First-principles data

| compound | space group | theory | remark | result | experiment |
|---|---|---|---|---|---|
| potassium thallium fluoride KTlF4 | I4_1/amd, no. 141 | optB86b-vdW | - | cell volume per atom 15.2 Å³/atom | - |
| Th13Co8Au6Pb13 intermetallic | R3, no. 146 | r²SCAN | - | formation enthalpy -0.43 eV atom⁻¹ | - |
| Pt5RhO8 | P-4m2 | PBEsol | the magnetic order is undecided | largest atomic magnetic moment 0.19 μ_B; spontaneous magnetization 0.03 T; unsigned degree of spin polarisation at EF 1 %; energy of the lowest non-ferromagnetic order relative to the ferromagnetic state 0.0 meV per magnetic atom | - |
| thallium lead mercury fluoride Tl2PbHgF6 | R3, no. 146 | r²SCAN+rVV10 | - | cell volume per atom 18.1 Å³/atom | - |
| LuNi2Bi intermetallic | F-43m, no. 216 | r²SCAN | - | total magnetic moment per atom 0.00 μB/atom | - |
| barium lead fluoride BaPbF6 | R-3, no. 148 | HSE06 | - | theoretical smallest direct band-gap energy Eg,dir 5.46 eV | - |
| rhombohedral CdTiO3 | - | G0W0 with the Bethe-Salpeter equation (from r²SCAN) | estimated for the indirect exciton, with the direct one at 4.47 eV | theoretical G0W0+BSE optical gap 4.36 eV | CdTiO3 (R-3): band gap 4.0 eV (film, 151.04 nm, UV-Vis transmission) |
| C2H2N3Cl | P21 | r²SCAN+D4 | - | ρ_calc 1.63 g/cm^3; formation energy ΔEcp relative to the most competing phases 465 meV atom⁻¹ | - |